DFT results

Q: What does optB88-vdW give for mullite-type BiMn2O5?
A: The V/N is 11.6 Å³ per atom.
Measurements on it find a volume of 11.59 Å³/atom (diffraction).

Task: estimate the PET-OMATPES (a learned potential that was trained on r²SCAN), at its own relaxed structure and not DFT's result for rock-salt AgBr (space group Fm-3m).
Answer: V/N 24.2 Å³ per atom
In the lab, it shows a volume of 24.04 Å³/atom (diffraction).